When a 2D slab of rhombohedral Sb2Se2Te in #166 (3-layer stack) is calculated with DFT (LDA), the theoretical band-gap energy is 0.3 eV.
Measurements on bulk SiO2 (P42/mnm) find an optical gap of 8.75 eV (single crystal, 290 K, optical absorption threshold). We ran HSE06@PBE on the (001) surface plane of rutile-type silicon(IV) oxide (4.0 Å slab) and found that its theoretical band-gap energy is 3.9 eV.
We ran r2SCAN+D3(BJ) on a thin film exposing the (100) face of gallium aluminum oxide GaAlO3 (roughly 12 angstroms thick, using the ordered phase's crystallographic axes) and found that its theoretical band-gap energy is 3.9 eV.
We ran DFT-PBEsol on the (11-20) surface plane of rhombohedral NbSi3C4 in #160 (4.7 Å slab) and found that its theoretical band-gap energy is 0.0 eV.
When the (100) surface plane of tetragonal ordered Hf0.5Zr0.5Se2 in #119 (7.9 Å slab) is calculated with DFT-HSE06, the theoretical band-gap energy is 1.1 eV.
In the lab, Bi2Se3 (R-3m) shows a band gap of 0.35 eV (rhombohedral alpha). We ran PBEsol+D3 on paraguanajuatite (dibismuth triselenide) and found that its theoretical band-gap energy is 0.0 eV.
Experiment gives SnO2 (phase not stated) a band gap of 3.6 eV (macroscopic bulk). When pyrite-type SnO2 in Pa-3 is calculated with LAK, the theoretical band-gap energy is 1.8 eV.
We ran DFT-PBEsol on a thin film exposing the (001) face of MoGe2 (molybdenum digermanide) (t ≈ 12 Å, outermost Ge atoms replaced with Al) and found that its theoretical band-gap energy is 0.0 eV.
When the (100) surface plane of tetragonal ordered Ta0.5Nb0.5Te4 in #89 (13.3 Å slab) is calculated with DFT-PBE, the theoretical band-gap energy is 0.0 eV.
We ran HSE06@PBE on a 2D slab of α-Pb3SO6 (1L) and found that its theoretical band-gap energy is 3.7 eV.
We ran DFT-PBEsol on the (110) surface plane of delta′-dititanium nitride (4.4 Å slab) and found that its theoretical band-gap energy is 0.0 eV.
When orthorhombic Ta4Mo2SiCN4 in #44 is calculated with revTPSS, the theoretical band-gap energy is 0.0 eV.
We ran revPBE on the (100) surface plane of orthorhombic cobalt platinum germanide CoPtGe2 in #31 (7.2 Å slab) and found that its theoretical band-gap energy is 0.0 eV.
As measured, bulk Zr (phase not stated) has a band gap of 0 eV (a metal, no gap). We ran WC on the (001) surface plane of cubic Zr (zirconium) in #225 (6.7 Å slab) and found that its theoretical band-gap energy is 0.0 eV.
Measurements on Si0.5Ge0.5 (alloy, amorphous) find an optical gap of 1.45 eV (film, hydrogenated a-Si,Ge:H, about 50 at.% Ge, glow discharge, Tauc plot). When orthorhombic ordered Si0.5Ge0.5 in #51 is calculated with DFT-PBE, the theoretical band-gap energy is 0.3 eV.
When trigonal Ga4TeSSe2 in #156 is calculated with r2SCAN+D3(BJ), the theoretical band-gap energy is 1.1 eV.